Computed values

OFR2 gives Pb5S2Se2Te (C2/m) a theoretical lowest direct bandgap of 0.543 eV. DFT-HSE06 predicts that LaScO2Se (Cmcm) has a theoretical lowest direct bandgap of 3.224 eV. PBE0-1/3 predicts that Cd3S2Te (Cm) (+4.5% biaxial strain in the (001) plane, other dimensions held) has a theoretical lowest direct bandgap of 2.465 eV. DFT-HSE06 gives Ca5B3O9F (Cm) (+2.25% shear strain between [100] and [010]) a theoretical lowest direct bandgap of 6.020 eV and an optical transition energy (median) of 12.40 eV. MS1 predicts that MgZnGeSiAs4 (I-4) (-1.2% uniaxial strain along [110]) has a theoretical lowest direct bandgap of 1.440 eV. HSE06+D3(BJ) predicts that C18H14N2S4 (P21/c) (-0.5% biaxial strain in the (100) plane) has a theoretical lowest direct bandgap of 3.155 eV, an E(ε) − E(0) of 0.019 meV per atom and an avg. in-plane stress (+ = tension) of -0.113 GPa. HSE06@PBE predicts that rosiaite-type lead metaantimonate has a theoretical lowest direct bandgap of 3.641 eV. DFT (LDA) gives LiAlSe2 (lithium aluminum diselenide) (I-42d) a theoretical lowest direct bandgap of 2.799 eV. As measured, LiAlSe2 (Pna21) has a band gap of 3.6 eV (powder, optical band gap). DFT-r2SCAN gives MgTa2S4 (Imm2) (at 4 GPa) a theoretical lowest direct bandgap of 0.674 eV. DFT-r2SCAN gives BeP2 (beryllium diphosphide) (P21/c) (+1% biaxial strain in the (010) plane, other dimensions held) a theoretical lowest direct bandgap of 1.354 eV. HSE06+D3(BJ) predicts that SrBi2S4 (R-3m) has a theoretical lowest direct bandgap of 1.782 eV. HSE06+D3(BJ) gives C12H14Cl4N4O2Pt (P-1) (at 6 GPa) a theoretical lowest direct bandgap of 2.669 eV. DFT-HSE06 predicts that GaAl4PAs4 (R3m) (+3.38% shear strain between [1-100] and [11-20]) has a theoretical lowest direct bandgap of 2.158 eV. rVV10 predicts that C10H2F4O2S (P-1) (at 2 GPa) has a theoretical lowest direct bandgap of 2.832 eV. DFT-PBEsol gives ScNbO4 (scandium orthoniobate) (Cmmm) (-0.8% uniaxial strain along [100]) a theoretical lowest direct bandgap of 2.252 eV. When unstrained ScNbO4 (monoclinic wolframite-type, P2/c) is measured, the band gap is 4.8 eV (powder, UV-vis diffuse reflectance). DFT-r2SCAN gives InGaS3 (P61) a theoretical lowest direct bandgap of 2.654 eV. In experiments on it, the band gap is 2.73 eV (imaging spectroscopic ellipsometry). DFT-HSE06 gives CuCd2GaS4 (I-42m) a theoretical lowest direct bandgap of 1.929 eV and a hole conductivity effective mass (directional harmonic mean) of 0.775 m_e. DFT-r2SCAN predicts that KAlSe2 (I4/mcm) has a theoretical lowest direct bandgap of 3.678 eV. DFT-HSE06 predicts that Nb2MoO8 (Cmm2) (at 7.5 GPa) has a theoretical lowest direct bandgap of 2.970 eV and a hole conductivity effective mass (directional harmonic mean) of 2.109 m_e. r2SCAN+rVV10 gives C12H8AgN5O3 (C2) (at 3 GPa) a theoretical lowest direct bandgap of 1.636 eV. DFT-HSE06 gives InGaSc5Sb7 (R3m) a theoretical lowest direct bandgap of 0.798 eV. DFT-PBEsol predicts that Ba2SrTi3O9 (Amm2) (-3% biaxial strain in the (010) plane) has a theoretical lowest direct bandgap of 2.197 eV. DFT-PBEsol gives Ba3Ti2O7 (Imm2) (-3% biaxial strain in the (010) plane) a theoretical lowest direct bandgap of 1.987 eV. DFT-HSE06 predicts that KInAs (C2/m) (on the lattice of RbInAs) has a theoretical lowest direct bandgap of 1.039 eV.